We ran LDA+U on AsBiO4 (space group #63) and found that its electron band mass is 0.48 m_e.

We ran DFT (PBEsol) on α-MoGe2 (+3% biaxial strain parallel to (001)) and found that its longest Mo–neighbour distance in the first coordination sphere is 2.827 Å and its ε_zz (z normal to the (001) plane) is -1.500 %.

When Pb3HfNb2O9 (space group Cmmm) (-0.5% biaxial strain in the (001) plane) is calculated with r2SCAN meta-GGA, the V/N is 13.5 A^3/atom.

When tetradymite-type Sb2SeTe2 (space group #166) (+3% biaxial strain parallel to (0001)) is calculated with r2SCAN+rVV10, the V/N is 31.8 A^3/atom. Measurements on unstrained Sb2SeTe2 (R-3m) find a volume of 30.32 Å³/atom (302 K, diffraction).

When NiCd3 (space group #221) (using the PdCd3 cell parameters) is calculated with DFT (PBEsol), the mean distance to the closest neighbouring atom is 2.942 Å and the mean distance between the nickel site and the 12 closest atoms is 2.942 Å.

We ran DFT (PBEsol) on W2HfSnSe8 (space group C2/m) and found that its D(E) averaged from about 0.4 eV below to about 0.4 eV above E_F is 0.450 states/eV per atom.

We ran DFT (PBEsol) on ScInSe3 (space group #119) and found that its V/N is 25.8 A^3/atom.

We ran DFT (PBE) on BaSnO2 (space group #99) (-1.5% biaxial strain parallel to (001)) and found that its density ρ is 6.107 g/cm^3, its mean distance to the closest neighbouring atom is 2.327 Å, its shortest Sn–X distance (X in the first shell) is 2.229 Å, its longest Sn–neighbour distance in the first coordination sphere is 2.229 Å and its ε_zz (z normal to the (001) plane) is 4.053 %.